Calculated properties

According to r2SCAN, lithium arsenide (Li2As) (P-62c) has a density of 3.15 g/cm³, an energy above competing phases of -1 meV/atom, a cohesive energy of 2.75 eV/atom and a states at Fermi level of 0.17 per eV per atom. At the Boltzmann equation in PET-MAD, on a structure that the potential relaxed and DFT didn't level, Na2Ta2TeS3 (P3m1) (temperature: 300) shows a share of the lattice thermal conductivity that is tunnelling between modes at 300 K by the Boltzmann equation in a learned potential of 1 %, a share of the heat-carrying phonons' scattering that is by four-phonon collisions at 300 K by the Boltzmann equation in a learned potential of 9 % and a free path beyond which half of the heat is carried at 300 K by the Boltzmann equation in a learned potential of 36.7 nm. According to r2SCAN, zinc palladium oxide (Zn2PdO3) (P42/mmc) has a net moment of 0.00 μB/atom. At the r2SCAN level, KICl4 (P4/mcc) shows a volume of 33.8 Å³/atom. When KICl4 (P21/c) is measured, the volume is 32.35 Å³/atom (diffraction). According to r2SCAN, Rb2V3O6F5 (Amm2) has a theoretical least direct gap of 2.95 eV. According to r2SCAN, cesium rubidium tantalum oxide (CsRb3Ta4O12) (R3m) has a density of 7.98 g/cm³, an energy above competing phases of 74 meV/atom and a cohesive energy of 6.22 eV/atom. At the PBEsol with the coupling to phonons level, intermetallic Sc2ReTc3 (P63/mmc) shows a Sommerfeld coefficient γ of 31.20 mJ/(mol K²). At the r²SCAN+rVV10, for the best-conducting or the mean polarisation level, sodium copper selenide (Na3Cu4Se4) (C2/m) shows an energy of the lowest plasmon for the best-conducting or the mean polarisation of 1.61 eV. At the r²SCAN+rVV10 level, Gd2SnO2I4 (I4/mmm) shows a quadrupole splitting of ¹¹⁹Sn of 0.16 mm/s. At the r2SCAN level, lithium calcium tantalum oxide (LiCa2Ta3O10) (I-4m2) shows a mean electron mass of 0.45 m_e. At the r2SCAN level, copper aluminate (CuAl2O4) (P-1) shows a density of 4.46 g/cm³, an energy above competing phases of 126 meV/atom and a cohesive energy of 5.66 eV/atom. Experimentally, CuAl2O4 (spinel, Fd-3m) has a density of 4.6 g/cm³ (X-ray density). According to HSE06, thallium bismuth titanium oxide (TlBiTi2O6) (R3m) (remark: without LO-TO splitting) has a top optical phonon of 831 cm-1. According to r²SCAN+rVV10, cotunnite (lead chloride) (Pnma) has a highest vibration at Γ, without the longitudinal shift of 226 cm⁻¹, a strongest Raman line between 120 and 400 cm⁻¹ of 165 cm⁻¹, a scattering efficiency of the strongest Raman line between 120 and 400 cm⁻¹ of 473.3 10⁻⁹ per cm and steradian, a scattering efficiency of all the Raman lines between 120 and 400 cm⁻¹, longitudinal ones aside of 1200.0 10⁻⁹ per cm and steradian and a share of the strongest Raman line between 120 and 400 cm⁻¹ in the spectrum's area of 34 %. At the r2SCAN level, PrInO3 (Pnma) (remark: 4f levels left out) shows a theoretical band gap of 3.39 eV. According to r2SCAN, CaCdSi2O6 (C2/c) has an energy of formation of -2.80 eV/atom. At the r²SCAN+rVV10 level, RbReO2Cl4 (P1) (no spin) shows a density of 3.86 g/cm³ and a cohesive energy of 3.93 eV/atom. According to HSE06, Li7NTe2 (Fd-3m) has a theoretical band gap of 0.99 eV. At the r2SCAN level, Na2BeB2O5 (C2) shows a static permittivity of 6.1. According to r²SCAN+rVV10, In5Sb (P-42m) has an energy of formation of 0.00 eV/atom. According to r²SCAN, for the best-conducting or the mean polarisation, zeta-Nb4C3 (remark: above a zero of ε1 at 1.16 eV that is too damped to count) has an energy of the lowest plasmon for the best-conducting or the mean polarisation of 22.85 eV. According to r2SCAN, intermetallic LiLaSn (F-43m) has a net moment of 0.00 μB/atom. According to r2SCAN, Sc2GaO3(BO3) (P21/m) has a volume of 11.5 Å³/atom. According to r2SCAN, lithium scandium sulfide (LiScS2) (Cmmm) has an energy of formation of -1.97 eV/atom. At the r²SCAN+rVV10, from the optical spectrum level, PdTe3Se2 (P-3m1) shows a plasma energy of the free electrons of 4.79 eV.